DFT results

Q: What does r²SCAN+U fit to orders give for the manganese fluoride Mn2F5 (space group Cmmm)?
A: The Weiss temperature θ from a fit to spin-configuration energies is 633 K.
In the lab, Mn2F5 (phase not stated) shows a Curie-Weiss temperature of -45 K (magnetic susceptibility).

Task: estimate the r2SCAN result for the radium osmium oxide RaOs2O6 (space group P2_12_12_1).
Answer: incompressibility 107 GPa

Q: What does r2SCAN give for CaCO3 (space group Cmcm)?
A: The mean atomic volume is 14.6 Å3/atom.
In the lab, CaCO3 (R-3c) shows a volume of 12.24 Å³/atom (diffraction).

Task: estimate the r2SCAN result for the manganese titanium nitride Mn2Ti3N5 (space group I4/mmm).
Answer: maximum local magnetic moment 3.48 Bohr magnetons, J_s 0.00 T, abs((N_↑ − N_↓)/(N_↑ + N_↓)) at E_F 0.00 % and energy by which FM order is favored over the best competing order -127 meV per magnetic atom

Q: What does derived from G₀W₀@HSE06 give for ordered Rb0.5K0.5S (space group P-62m)?
A: The G₀W₀ quasiparticle gap opening relative to HSE06 is 1.66 eV.

Q: What does r2SCAN give for In3Al2N5 (space group Pna21)?
A: The ΔE vs. competing phases is 16 meV/atom.

Task: estimate the r²SCAN+rVV10 result for the barium copper nitride Ba4CuN3 (space group P2_1/c).
Answer: mean atomic volume 24.5 Å3/atom

Q: What does PBEsol give for the U-Ti compound UTi (space group Pmma)?
A: The modulus of elasticity in shear is 106.9 GPa and the Young's modulus (Y) is 257 GPa.

Q: What does r2SCAN give for LaAuSn (space group P63mc)?
A: The E_f is -0.96 eV per atom.

Task: estimate the r²SCAN+rVV10 result for WMo2O7 (space group P4/mbm).
Answer: E_f -2.03 eV per atom

Task: estimate the PBEsol result for the Ni-Pd-Ga compound Ni3Pd4Ga (space group Im-3m).
Answer: density ρ 10.83 g/cc, ΔE vs. competing phases 97 meV/atom and density of states at the Fermi level 1.20 per eV per atom

Q: What does r2SCAN give for the (110) surface of IrAl2 (space group Fm-3m)?
A: The work function Φ is 4.54 eV.